{"formula": "TaTe", "sg": "Pnma", "xc": "DFT (r2SCAN)", "theoretical Eg [eV]": 0.0}
{"formula": "hexagonal BaTiO3", "sg": "P63/mmc", "xc": "DFT (r2SCAN)", "ρ [g/cm3]": 5.86, "E_hull (compound itself excluded from the hull) [meV atom⁻¹]": 8, "cohesive energy [eV/atom]": 6.45, "expt.": "density 5.806 g/cm³ (hexagonal)"}
{"formula": "W2IrB2", "sg": "Immm", "xc": "r2SCAN+rVV10", "incompressibility [GPa]": 362}
{"formula": "2H-molybdenum(IV) selenide", "xc": "a fit to the RPA's screening (on r2SCAN's bands)", "range-separation parameter μ [Å⁻¹]": 1.34}
{"formula": "LiAlW2Si3N8", "sg": "P2_1/m", "xc": "hybrid DFT (HSE06)", "theoretical Eg [eV]": 2.7}
{"formula": "LuBi3O6", "sg": "R-3", "xc": "DFT (r2SCAN)", "cell volume per atom [A^3/atom]": 17}
{"formula": "Sc2O3", "sg": "C2/m", "xc": "DFT (r2SCAN)", "theoretical Eg [eV]": 4.4, "expt.": "Sc2O3 (Ia-3): band gap 6.3 eV"}
{"formula": "ZnTaO3", "sg": "P-1", "xc": "G0W0 from r2SCAN", "theoretical lowest direct QP bandgap (G0W0, before subtracting the exciton binding energy) [eV]": 3.33}
{"formula": "AlSiCN", "sg": "P3m1", "xc": "DFT-PBEsol", "ρ [g/cm3]": 3.23, "E_hull (compound itself excluded from the hull) [meV atom⁻¹]": 34}
{"formula": "hafnium tungstate (HfW2O8)", "sg": "P-31c", "xc": "r2SCAN+rVV10", "total magnetic moment per atom [μ_B/atom]": 0.0}
{"formula": "PdO2", "sg": "Fd-3m", "xc": "DD-r2SCANH with spin-orbit coupling", "energy by which the lowest direct gap exceeds the band gap with the DD-r2SCANH functional [eV]": 0.01}
{"formula": "Mg3H4O", "sg": "R-3m", "xc": "hybrid DFT (HSE06)", "theoretical smallest direct gap [eV]": 5.40}
{"formula": "RbWN2", "sg": "Fd-3m", "xc": "DFT (r2SCAN)", "total magnetic moment per atom [μ_B/atom]": 0.0}
{"formula": "BaSn2P2", "sg": "R-3m", "case": "no spin", "xc": "DFT (r2SCAN)", "shear modulus G [GPa]": 32.7, "Young's modulus of elasticity [GPa]": 78.8}
{"formula": "Cu2ZnGeTeS3", "sg": "Cm", "case": "(0 0 1) face", "xc": "DFT (r2SCAN)", "remark": "may be polar", "specific surface energy [J/m²]": 0.9}
{"formula": "Hf8O15", "sg": "Imm2", "xc": "DFT (r2SCAN)", "ρ [g/cm3]": 10.52, "E_hull (compound itself excluded from the hull) [meV atom⁻¹]": 87, "cohesive energy [eV/atom]": 7.70}